With AM05, we obtain for YRhSb(110) (F4̄3m) (film thickness 4.6 Å) a work function Φ of 3.00 eV.
Calculations on the (101) surface of BaAl2Ge2 (I4/mmm) (16.1 Å film) with HSE yield a work function Φ of 4.03 eV.
With GGA-PBEsol, we obtain for Mg₃TiNi₄(110) (P4/mmm) (film thickness 10.5 Å) a work function Φ of 4.06 eV.
With r²SCAN, we obtain for NaNpCO₅(100) (Pmn2₁) (film thickness 7.3 Å) (remark: doubtful: the cell isn't fully relaxed) a work function Φ of 2.79 eV.
Calculations on YSc₂Ir₃(110) (P4/mmm) (film thickness 6.8 Å) with LDA yield a work function Φ of 4.35 eV.
Calculations on a neutral Se-on-In antisite defect in a sheet of InSb₂Se (cell size N_atoms = 36) with GGA-PBEsol (remark: doubtful) yield a work function Φ of 5.35 eV.
With r²SCAN+rVV10, we obtain for CaCo₂SiP(100) (I4mm) (film thickness 5.7 Å) a work function Φ of 3.94 eV.
Calculations on RuPt₅Pd₄(110) (P4/mmm) (film thickness 7.7 Å) with HSE yield a work function Φ of 5.37 eV.
Calculations on BaCaAg₂Zn₂(112̄0) (P3̄m1) (film thickness 4.7 Å) with HSEsol+SOC yield a work function Φ of 3.16 eV.
Calculations on a (110) film of MgZrNi2 (about 9 Å thick) with vdW-DF-cx yield a work function Φ of 3.55 eV.
With r²SCAN, we obtain for SrIn₅(101̄0) (P6/mmm) (film thickness 4.5 Å) (remark: doubtful) a work function Φ of 4.18 eV.
Calculations on Hf₃NiGe₂(100) (Pnma) (film thickness 10.6 Å) with GGA-PBEsol yield a work function Φ of 4.30 eV.
Calculations on TiV₂Mo(110) (Fm3̄m) (film thickness 8.6 Å) with GGA-PBEsol yield a work function Φ of 4.58 eV.
Calculations on Ti₃In(111) (Pm3̄m) (film thickness 7.1 Å) with HSE yield a work function Φ of 4.26 eV.
Calculations on the (001) surface of WMo2O6 (P42/mnm) (4.0 Å film) with GGA-PBEsol yield a work function Φ of 3.37 eV.
With GGA-PBEsol, we obtain for palladium diselenide(001) (Pa3̄) (film thickness 6.2 Å) a work function Φ of 5.03 eV. In experiments on PdSe2 (puckered pentagonal layered, Pbca), the work function is 4.88 eV (film, 20 layers, Kelvin probe force microscopy).